- In2Mg5Sr (Immm): r2SCAN meta-GGA lattice constant a 4.585 Å, lattice constant b 8.521 Å, lattice constant c 10.92 Å
- Ni2Co5Fe2Si (P4/mmm): DFT (PBEsol) lattice constant a 2.510 Å, lattice constant c 16.70 Å, density 8.711 g/cm³, mean distance to the nearest neighbour 2.415 Å, shortest distance between two atoms 2.316 Å
- Hf3CuGa3 (C2/m), Ta substituting for Hf (9-fold site), 8.33% Ta: r2SCAN meta-GGA lattice constant a 9.979 Å, lattice constant b 3.932 Å, lattice constant c 13.01 Å, mean distance from the doped site to its 9 nearest neighbours 2.830 Å, change in volume per atom -0.981 %
- Mg2C (Fm-3m), Ir substituting for Mg, 1 in 32: r2SCAN meta-GGA lattice constant a 5.445 Å, mean distance from the doped site to its 4 nearest neighbours 2.249 Å, change in volume per atom 1.095 %
- BeZnS2, (010) film, about 12 Å thick ({10-10} on the underlying hexagonal axes): DFT (PBEsol) lattice constant a 3.577 Å, lattice constant b 5.920 Å, mean distance to the nearest neighbour 2.148 Å, height between the outermost atoms 10.53 Å
- BiAuSr (P63/mmc): r2SCAN meta-GGA lattice constant a 4.854 Å, lattice constant c 8.837 Å [lab value: a = 4.792, c = 8.674 Å (295 K, X-ray diffraction)]
- NiFe7 (P4/mmm): DFT (PBEsol) (remark: doubtful) lattice constant a 4.878 Å, lattice constant c 3.453 Å
- Y4Ir7Ge6 (Im-3m): r2SCAN meta-GGA lattice constant a 8.359 Å [lab value: a = 8.324 Å (U4Re7Si6 type)]
- 3R-GaSe, iridium replacing selenium (site 1 of 2), 1 in 14: r2SCAN+rVV10 lattice constant a 3.778 Å, lattice constant c 22.37 Å, mean distance from the doped site to its 3 nearest neighbours 2.388 Å, change in volume per atom -6.005 %
- Pb2CsF5 (I4/mmm): r2SCAN meta-GGA lattice constant a 4.731 Å, lattice constant c 13.85 Å
- HfSn4S2Se8 (P3m1): r2SCAN+D3(BJ) lattice constant a 3.778 Å, lattice constant c 30.84 Å
- AuKC2 (P4/mmm), cadmium replacing gold, 1 in 8: r2SCAN meta-GGA lattice constant a 4.227 Å, lattice constant c 5.202 Å, mean distance from the doped site to its 2 nearest neighbours 2.009 Å, change in volume per atom -0.993 %